| Formula | Space group | System | Functional | Remark | Electron affinity [eV] | experiment |
|---|---|---|---|---|---|---|
| ordered Ga0.2Al0.8As(100) | Imm2 | 8.0 Å thick film | PBE | - | 4.14 | - |
| GaAlO3 | - | slab cut parallel to the (100) plane, approximately 12 Å thick, indexed in the unit cell of the ordered structure | PBE | - | 3.57 | - |
| YInN2(100) | P4/nmm | 6.9 Å thick film | PBE | - | 3.63 | - |
| Ge(001) | - | 4.3-Å-thick slab passivated with hydrogen | PBE | - | 3.44 | - |
| zinc-blende BP(110) | F-43m | 11.2 Å thick film | revPBE | - | 5.21 | - |
| TiSiO4 | Cmmm | (010) surface, 6.2 Å film | PBE | - | 6.37 | - |
| chalcopyrite MgGeP2(110) | - | 4.1 Å thick film | rev-vdW-DF2 | - | 4.38 | - |
| CuAlTe2(11-20) | R-3m | 8.0 Å thick film | PBEsol | - | 3.36 | - |
| InAlPAs | R3m | (11-20) surface, 12.4 Å film | r2SCAN | - | 4.00 | - |
| ordered InP0.5As0.5(11-20) | R3m | 4.2 Å thick film | PBEsol | - | 3.64 | - |
| MgSn3O4 | Pmm2 | two-dimensional (2D) nanosheet, N = 2 layers | LDA | doubtful | 3.73 | - |
| ordered AlTe0.5Se0.5 | R3m | two-dimensional (2D) nanosheet, N = 3 layers | LDA | doubtful | 4.08 | - |
| BeZnSnGeP4(100) | I-4 | 13.5 Å thick film | PBEsol | - | 4.85 | - |
| wurtzite InN | P63mc | (10-10) surface, 9.3 Å film | r2SCAN | - | 4.73 | InN (P63mc): electron affinity 5.8 eV (approximate value) |
| GaAl2As3(100) | I-4m2 | 6.0 Å thick film | PBE | - | 4.97 | - |
| ordered Mg0.5Cd0.25Zn0.25O(110) | P4mm | 11.0 Å thick film | PBE | - | 3.31 | - |
| InGaAlN3 | P3m1 | (11-20) surface, 8.1 Å film | vdW-DF2 | - | 4.54 | - |
| scheelite SrWO4 | I41/a | (001) surface, 8.9 Å film | PBEsol | - | 2.91 | - |
| Mg5S3Te2 | I-4m2 | (100) surface, 8.6 Å film | r2SCAN | - | 3.00 | - |
| polar orthorhombic ZrO2(100) | - | 10.4 Å thick film | WC | - | 3.81 | ZrO2 (phase not stated): electron affinity 2.4 eV |
| PbSnO2 | P4mm | two-dimensional (2D) nanosheet, 1 monolayer | r2SCAN | doubtful | 1.48 | - |
| Hf2TiS6 | C2/m | sheet, 1 layer | r2SCAN+D3(BJ) | - | 5.60 | - |
| SnO2 | - | (001) film, about 8 Å thick, with Hf for the outermost Sn | PBE0@PBE | - | 2.71 | - |
| BiSbTe3 | - | sheet | PBEsol | - | 4.39 | - |
| perovskite MgGeO3 | Pnma | (100) surface, 7.7 Å film | PBEsol | - | 4.50 | - |
| zinc-blende ZnSe | F-43m | (110) surface, 12.2 Å film | HSE06 | - | 3.63 | electron affinity 4.12 eV ((110) face, photoemission ionisation energy minus band gap) |
| Bi2Te3 | R-3m | two-dimensional (2D) nanosheet, 1 monolayer | PBE+D3(BJ) | - | 4.32 | Bi2Te3 (R-3m): electron affinity 5.2 eV |
| beta-TaNO | P21/c | (010) surface, 10.1 Å film | r2SCAN+D3(BJ)-ATM | - | 2.26 | - |
| ScAlO3(001) | C2/m | 12.8 Å thick film | LDA | - | 2.76 | - |
| GaAlNAs(11-20) | P3m1 | 7.0 Å thick film | LDA | - | 4.00 | - |
| ordered Ge0.5Si0.5O2(100) | Cmmm | 12.1 Å thick film | r2SCAN | - | 4.95 | - |
| orthorhombic PbF2(001) | - | 11.5 Å thick film | HSE06@PBE | - | 1.72 | - |